DFT results

CaSnZn2O4 (Pmm2) | GGA-PBEsol | atomic volume 15.9 Å³ per atom
In3Sc6Cd2Mg (C2/m) | GGA-PBEsol | atomic volume 21.5 Å³ per atom
Ti2N (P-31m) | r²SCAN | atomic volume 12.2 Å³ per atom; vs measured: Ti2N (I41/amd): volume = 12.58 Å³/atom (diffraction)
Ba6ZrO8 (Fm-3m) | HSE | atomic volume 20.7 Å³ per atom
Sr2SbBr (I41/amd) | HSE | atomic volume 36.8 Å³ per atom
Cd2SnPbPAs3 (P1) | SevenNet-0 (machine-learned potential) | atomic volume 29.7 Å³ per atom
CoZrTiSi2 (F222) | SevenNet-l3i5 (machine-learned potential) | atomic volume 15.3 Å³ per atom
Al2SrTe4 (P4/nbm) | PET-OMat-S (machine-learned potential) | atomic volume 34.2 Å³ per atom